YSc2AlN4 (space group R-3m), +0.8% biaxial strain in the (10-10) plane by r2SCAN => computed minimum direct energy gap 1.641 eV
Na2ZnO2 (space group R-3m, No. 166), on the lattice of Na2NiO2 by PBEsol => computed VBM–CBM gap 0.00 eV
BaCaCu (space group P4/nmm, No. 129) by HSEsol+SOC => volume 33.3 A^3/atom
CuSnTe2 (space group R-3m, No. 166) by rSCAN => volume 25.3 A^3/atom
molybdenum by r²SCAN-L => volume 15.8 A^3/atom; vs measured: volume 15.58 Å³/atom (diffraction)
Ba4P2O (space group Cmce, No. 64) by PBEsol (remark: doubtful) => mean high-frequency relative permittivity 8.483, static refractive index n(0) averaged over directions 2.913
La2PtCu (space group Amm2, No. 38), -3.6% biaxial strain in the (100) plane by HSE06 => electronic DOS in a window of about ±0.2 eV centered on the Fermi energy 0.720 states/eV per atom, average v_F 4.548 10⁵ m/s, strain energy 16.66 meV/atom, average in-plane normal stress (+ tensile, − compressive) -3.113 GPa
In4BP5 (space group R3m, No. 160) by PBEsol => computed VBM–CBM gap 0.00 eV
ordered In0.75Ga0.25Sb0.25As0.75 (space group Amm2, No. 38), +3.6% biaxial strain in the (100) plane by HSE06 => volume 30.1 A^3/atom
Sc2Ni4BCSi2 (space group Amm2, No. 38) by PET-OMat-S (machine-learned potential) => wavenumber of the lowest-lying optical phonon at the Brillouin zone centre (negative if imaginary) 119.4 cm-1
Pb2CrO4 (space group I4/mmm, No. 139), on the lattice of Ba2CrO4 by MVS => computed VBM–CBM gap 0.00 eV
ordered K0.75Rb0.25Br (space group Cmmm, No. 65), on the lattice of K3RbCl4 by r²SCAN+D4 => computed VBM–CBM gap 5.46 eV
TiTa2W3 (space group P-3m1) by SCAN+rVV10 => E_form -0.05 eV atom⁻¹
Y3ScAl4Ge4 (space group Cm, No. 8) by N12 => volume 19.0 A^3/atom
TiMo3C2N2 (space group P-3m1, No. 164) by MACE-MPA-0 (machine-learned potential) => E_form -0.30 eV atom⁻¹
Cd3ZnSe2Te2 (space group P3m1) by PET-OMat-S (machine-learned potential) => volume 31.4 A^3/atom
BaMgAl3 (space group I-4m2, No. 119), +2% uniaxial strain along [100] by HSE06 => computed VBM–CBM gap 0.00 eV
Nb5Ti (space group C2/m, No. 12) by HSE06 => wavenumber of the lowest-lying optical phonon at the Brillouin zone centre (negative if imaginary) 99.91 cm-1
ordered In0.25Ga0.75P0.5As0.5 (space group R3m, No. 160), +2.25% shear strain between [0001] and [1-100] by DD-r²SCANH => computed minimum direct energy gap 1.054 eV
Ni2Al3In (space group Pn-3m) by MS1 => mixing energy relative to NiIn2 and NiAl2 in the Fm-3m structure 52.46 meV/atom
LiGaSeS (space group I2_12_12_1, No. 24), -0.75% biaxial strain in the (001) plane by PBEsol => strain energy 0.307 meV/atom, average in-plane normal stress (+ tensile, − compressive) -0.312 GPa
NaMnSb (space group P4/nmm, No. 129) by PBEsol (remark: not the ground state) => volume 25.0 A^3/atom
Bi2S2Se (space group Immm, No. 71) by vdW-DF3-opt2 (remark: without LO-TO splitting) => highest Γ-point phonon frequency 209 cm-1
TiTaSi (space group P4/nmm, No. 129) by PET-OMAD-S (machine-learned potential) => E_form -0.56 eV atom⁻¹
MoSiN2 (space group P3m1, No. 156) by r2SCAN => electronic DOS in a window of about ±0.2 eV centered on the Fermi energy 0.143 states/eV per atom
ordered Ba0.5Ca1.5Zn (space group P4mm, No. 99) by BLYP => volume 33.0 A^3/atom
Ca4Bi6O13 (space group Amm2, No. 38), at 20 GPa by DD-r²SCANH => computed minimum direct energy gap 3.184 eV; vs measured: Ca4Bi6O13 (Amm2) at ambient pressure: band gap 2.82 eV (powder, diffuse reflectance)
TiRhCuAl (space group F-43m) by MACE-MPA-0 (machine-learned potential) => E_form -0.64 eV atom⁻¹
ordered GeS1.5Te0.5 (space group P3m1, No. 156) by rVV10 => electronic DOS in a window of about ±0.2 eV centered on the Fermi energy 0.386 states/eV per atom
VMoIrRh (space group Pmmm, No. 47) by PBEsol => ν_H 0.287, polycrystalline longitudinal elastic wave velocity v_l 6.128 km/s, polycrystalline transverse sound velocity 3.351 km/s, θ_D from elastic constants 463.0 K
NiAg5 (space group Cmmm), +1.5% biaxial strain in the (001) plane, other dimensions held by PBEsol => electronic DOS in a window of about ±0.2 eV centered on the Fermi energy 0.395 states/eV per atom, strain energy 5.634 meV/atom, average in-plane normal stress (+ tensile, − compressive) 3.690 GPa
Na2LiAu3C6 (space group R32) by r2SCAN => effective mass of electrons 0.30 m_0